band alignment in G0W0 (on r2SCAN's bands) gives the (110) surface of Ca2Si5N8 [Cc] an ionisation energy by G0W0 at the most stable face of 6.79 eV and an electron affinity by G0W0 at the most stable face of 1.37 eV.
band alignment in G0W0 (on r2SCAN's bands) gives the (01-11) surface of cesium scandium vanadium oxide Cs3ScV2O8 [P-3m1] (remark: a learned potential puts a cut that couldn't be used 0.10 J/m² lower) an ionisation energy by G0W0 at the most stable face of 6.38 eV and an electron affinity by G0W0 at the most stable face of 0.85 eV.
band alignment in G0W0 (on r2SCAN's bands) predicts that the (100) surface of KClF4 [I4/mcm] has an ionisation energy by G0W0 at the most stable face of 10.19 eV and an electron affinity by G0W0 at the most stable face of 2.13 eV.
band alignment in G0W0 (on r2SCAN's bands) predicts that the (312) surface of Zn4CdSe4S [I-4] has an ionisation energy by G0W0 at the most stable face of 6.94 eV and an electron affinity by G0W0 of 4.30 eV.
band alignment in G0W0 (on r2SCAN's bands) gives the (110) surface of LiMg2GaS4 [I-42m] an ionisation energy by G0W0 at the most stable face of 8.02 eV and an electron affinity by G0W0 of 2.73 eV.
band alignment in G0W0 (on r2SCAN's bands) gives the (01-12) surface of CdCN2 [R-3m] an ionisation energy by G0W0 at the most stable face of 6.36 eV and an electron affinity by G0W0 of 2.14 eV.
band alignment in G0W0 (on r2SCAN's bands) predicts that the (111) surface of cubic Lu2O3 has an ionisation energy by G0W0 at the most stable face of 7.63 eV and an electron affinity by G0W0 of 1.72 eV. As measured, Lu2O3 (Ia-3) has an electron affinity of 2 eV.
band alignment in G0W0 (on r2SCAN's bands) predicts that the (010) surface of Lu2Na2B2TeO10 [P21/c] has an ionisation energy by G0W0 at the most stable face of 7.66 eV and an electron affinity by G0W0 of 1.46 eV.
band alignment in G0W0 (on r2SCAN's bands) gives the (100) surface of Al2MgPo4 [I-4] (remark: a learned potential puts a cut that couldn't be used 0.05 J/m² lower) an ionisation energy by G0W0 at the most stable face of 6.54 eV and an electron affinity by G0W0 of 4.38 eV.
band alignment in G0W0 (on r2SCAN's bands) gives the (011) surface of double perovskite TaLa2NaO6 (remark: about 1.7 eV more on a face of like energy) an ionisation energy by G0W0 at the most stable face of 5.67 eV and an electron affinity by G0W0 at the most stable face of -0.92 eV.
band alignment in G0W0 (on r2SCAN's bands) gives the (100) surface of YIn(PO4)2 [I-4m2] an ionisation energy by G0W0 at the most stable face of 9.86 eV and an electron affinity by G0W0 at the most stable face of 3.35 eV.
band alignment in G0W0 (on r2SCAN's bands) gives the (11-20) surface of cadmium aluminum bismuth telluride CdAlBiTe [R3m] an ionisation energy by G0W0 at the most stable face of 5.41 eV and an electron affinity by G0W0 at the most stable face of 4.62 eV.
band alignment in G0W0 (on r2SCAN's bands) predicts that the (0001) surface of 1T-ZrSe2 [P-3m1] has an ionisation energy by G0W0 at the most stable face of 6.56 eV and an electron affinity by G0W0 of 5.34 eV. As measured, ZrSe2 (P-3m1) has an ionisation energy of 6.12 eV (single crystal, (001) face, photoemission) and an electron affinity of 5.02 eV ((001) face, photoemission threshold minus known band gap).
band alignment in G0W0 (on r2SCAN's bands) gives the (11-20) surface of lutetium indium oxide LuInO3 [P63cm] an ionisation energy by G0W0 at the most stable face of 7.19 eV and an electron affinity by G0W0 of 3.40 eV.
band alignment in G0W0 (on r2SCAN's bands) predicts that the (10-1) surface of strontium aluminum nitride Sr3Al3N5 [P-1] (remark: about 0.7 eV more on a face of like energy) has an ionisation energy by G0W0 at the most stable face of 3.47 eV and an electron affinity by G0W0 of -0.33 eV.
band alignment in G0W0 (on r2SCAN's bands) gives the (001) surface of CsNa2F3 [Immm] an ionisation energy by G0W0 at the most stable face of 9.02 eV and an electron affinity by G0W0 of -1.19 eV.
band alignment in G0W0 (on r2SCAN's bands) gives the (110) surface of magnesium cadmium zinc telluride MgCd2ZnTe4 [I-4] an ionisation energy by G0W0 at the most stable face of 6.55 eV and an electron affinity by G0W0 of 4.04 eV.
band alignment in G0W0 (on r2SCAN's bands) predicts that the (10-10) surface of AlSiO3 [P-31m] has an ionisation energy by G0W0 at the most stable face of 8.06 eV and an electron affinity by G0W0 at the most stable face of -0.40 eV.
band alignment in G0W0 (on r2SCAN's bands) gives the (001) surface of potassium barium tantalum oxide K2BaTa2O7 [I4/mmm] an ionisation energy by G0W0 at the most stable face of 5.42 eV and an electron affinity by G0W0 at the most stable face of 1.34 eV.
band alignment in G0W0 (on r2SCAN's bands) predicts that the (001) surface of HoClF2 [P42/mnm] (remark: 4f levels left out) has an ionisation energy by G0W0 at the most stable face of 11.71 eV and an electron affinity by G0W0 at the most stable face of 2.46 eV.
band alignment in G0W0 (on r2SCAN's bands) gives the (001) surface of Zn4KAs2P [P4/mmm] an ionisation energy by G0W0 at the most stable face of 2.62 eV and an electron affinity by G0W0 at the most stable face of 1.81 eV.
band alignment in G0W0 (on r2SCAN's bands) gives the (010) surface of PbBaSi2O6 [Cmcm] an ionisation energy by G0W0 at the most stable face of 6.21 eV and an electron affinity by G0W0 at the most stable face of -0.14 eV.
band alignment in G0W0 (on r2SCAN's bands) predicts that the (011) surface of potassium neodymium bromide K2NdBr5 [Pnma] (remark: about 0.6 eV more on a face of like energy; 4f levels left out) has an ionisation energy by G0W0 at the most stable face of 8.14 eV and an electron affinity by G0W0 at the most stable face of 1.39 eV.
band alignment in G0W0 (on r2SCAN's bands) gives the (111) surface of Ba2NaIO6 [Fm-3m] an ionisation energy by G0W0 at the most stable face of 5.65 eV and an electron affinity by G0W0 at the most stable face of 0.39 eV.